DFT results

compound & space group & functional & calculated VBM–CBM gap [eV] & experiment \\
\hline
manganese(III) oxide (Mn$_{2}$O$_{3}$) & No. 61 & r²SCAN+D3 & 0.53 & Mn2O3 (ζ, perovskite, P-1): band gap = 0.45 eV (direct) \\
monoclinic cadmium metasilicate & - & r²SCAN0 & 5.63 & band gap = 5.1 eV (powder, 10 K, synchrotron UV-VUV luminescence excitation edge) \\